Mg$_{2}$In$_{3}$ in R$\bar{3}$m, #166, (11$\bar{2}$0) in-plane biaxial strain of -1.5% by SevenNet-0 (machine-learned potential) => cell volume per atom 25 Å^3/atom
K$_{2}$PdF$_{3}$Cl in Amm2, #38 by PBEsol => cell volume per atom 20 Å^3/atom
U$_{3}$Sb$_{4}$ in I$\bar{4}$3d, #220 by PET-OMat-S+D3(BJ) (machine-learned potential) => cell volume per atom 26 Å^3/atom [measured: volume 27.02 Å³/atom (diffraction)]
Ga$_{2}$AlP$_{3}$ in Cm, #8, (010) in-plane biaxial strain of -1% by r2SCAN => cell volume per atom 20 Å^3/atom
TaW2Ga in Ama2 by PBEsol => cell volume per atom 16 Å^3/atom
Ir6CdAl5 in Cmmm by r2SCAN => cell volume per atom 14 Å^3/atom
F in Fmmm by HSE06+D3 => cell volume per atom 16 Å^3/atom
cubic double perovskite ScPb$_{2}$TaO$_{6}$ by PBEsol => cell volume per atom 13 Å^3/atom